Calculated properties

compound; symmetry; system; theory; remark; volume [Å³ per atom]; measured
tetragonal LaLiOS; P4/nmm, No. 129; -; PET-MAD-S 1.6 (machine-learned potential); -; 17.6; -
trigonal ordered SnS0.5Se1.5; P3m1, No. 156; -; PBE+D3(BJ); -; 24.8; -
tetragonal ordered CsSnBr0.5Cl2.5; I4/mmm, No. 139; -; r2SCAN meta-GGA; -; 35.2; -
orthorhombic ordered Cd0.25Hg0.5Zn0.25Te; Pmm2, No. 25; +2.4% axial strain in the [001] direction; r2SCAN meta-GGA; -; 33.7; -
trigonal SnZr2CGe2; P3m1, No. 156; -; optB86b-vdW; -; 21.6; -
Fe3Nb3Si5Ge; Immm; -; DFT (PBE); -; 13.5; -
hexagonal WTiMo2S8; P-6m2, No. 187; -; rev-vdW-DF2; -; 18.1; -
hexagonal HfMoN2; P-6m2, No. 187; at a pressure of 9 GPa; DFT (PBE); -; 10.7; -
bulk Janus 3R-MoSSe; -; -; GFN1-xTB (tight binding); doubtful: it relaxed to a cell whose proportions differ from the given one's by over 8%; 18.6; -
orthorhombic SrPb; Cmcm, No. 63; -1% axial strain in the [100] direction; DFT (PBEsol); -; 35.2; unstrained SrPb (Cmcm): volume 35.66 Å³/atom (diffraction)
hexagonal germanium(IV) oxide; -; -; rigid-ion Morse (force field); -; 16.6; volume 13.53 Å³/atom (diffraction)
trigonal GaAlBN3; P3m1, No. 156; at a pressure of 10 GPa; DFT (PBEsol); -; 8.9; -
cubic MnAuSb; F-43m, No. 216; -; r2SCAN meta-GGA; not the ground state; 22.2; volume 21.58 Å³/atom (diffraction)
tetragonal EuRh2SiP; I4/mmm, No. 139; -; PBE+U; -; 17.4; -
monoclinic AgB3P3; Pm, No. 6; -; DFT-LDA; -; 16.1; -
tetragonal Pb6S3Se2Te; P4/mmm, No. 123; -; PET-MAD-S 1.6 (machine-learned potential); -; 29.2; -